| Formula | Symmetry | System | Theory | Remark | Result | experiment |
|---|---|---|---|---|---|---|
| Ga4Se3S | Pmn21 | neutral Ga vacancy (site 1 of 4), 32-atom cell, from the pure elements | r²SCAN+D3(BJ) | - | defect formation enthalpy ΔHf 2.75 eV | - |
| CaLaNi4In2 | Pmm2 | neutral Ca vacancy, 32-atom cell, from the pure elements | MACE-MPA-0 (machine-learned potential) | - | defect formation enthalpy ΔHf 2.25 eV | - |
| B3Si | #74 | Mn incorporated on the Si sublattice (Mn_Si) (site 1 of 2), substituted fraction x = 1/16 | HISS | - | theoretical maximum gap around the Fermi energy 1.551 eV; theoretical highest occupied to lowest unoccupied eigenvalue gap 1.551 eV; total magnetization of the cell 3 μ_B; maximum local spin moment 3.723 μ_B | undoped B3Si (Imma): band gap = 2.0 eV (diffuse reflectance) |
| Al2Pd5 | #15 | - | PET-MAD-S 1.6 (machine-learned potential) | - | bulk modulus B0 140 GPa | - |
| Ga2Mo2Ti(100) surface | #127 | 6.7 Å thin film | r²SCAN+SOC | - | electron work function 4.28 eV | - |
| Zr2Hf3S8Te2 | #8 | - | HSE06+D3 | - | a 31.89 Å; b-axis length 3.704 Å; lattice parameter c 6.373 Å; ρ 5.428 g/cc; average nearest-neighbor distance 2.572 Å; β (conventional cell) 91.87 degrees | - |
| Ga4InN2As3(11-20) surface | #160 | 3.7 Å thin film | HSE06 | - | theoretical Eg^dir 2.623 eV | - |
| AlCoRu | #63 | - | PET-OMat-S (machine-learned potential) | - | lowest zone-centre optic mode frequency (negative when imaginary) 25.37 1/cm | - |
| RhB | #194 | neutral missing B atom (v_B), 32 atoms per supercell | PBEsol | - | mean density of states in a window of roughly ±0.4 eV centred on EF 0.222 states/eV per atom | - |
| LiGeBiTe3(11-20) surface | #156 | 8.5 Å thin film | LAK | doubtful: it includes the strain energy of another functional's geometry | specific surface energy 0.12 J m-2 | - |
| Al3GaInY2N7 | #8 | - | r2SCAN | doubtful | hole conductivity effective mass (directional harmonic mean) 4.878 m_e | - |
| Ni4Cu3 | I4/mmm | - | PBEsol | - | magnetic moment 0.23 Bohr magnetons per atom | - |
| ScSbSe2Te | Cm | sheet, 1 layer | r²SCAN+D3(BJ) | - | formation energy -0.97 eV/atom | - |
| Hf2BTe | #166 | neutral missing Te atom (v_Te), pure-element reservoirs, 28-atom supercell | HSE06 | doubtful: it includes the strain energy of another functional's geometry | defect formation enthalpy ΔHf 2.65 eV | - |
| AuIr2Y3Mg3(10-10) surface | #189 | 19.1 Å thin film | PBEsol | - | electron work function 3.07 eV | - |
| InCaSrN | #63 | - | MS-PBEl | doubtful: it includes the strain energy of another functional's geometry | formation energy -0.56 eV/atom | - |